Simulation summary

Formula  Space group  Theory  Remark  Result  experimental value
Al₂GaP₂Sb  Imm2  PET-OMat-S (machine-learned potential)  without LO-TO splitting  top zone-centre optical mode 401 cm-1  -
Au₃Li  Pm3̄m  PBEsol  -  density 15.72 g/cm3; average nearest-neighbour interatomic distance 2.816 Å; a-axis lattice constant 3.982 Å; mean Li-site bond distance (CN = 12) 2.816 Å  a = 3.973 Å (diffraction)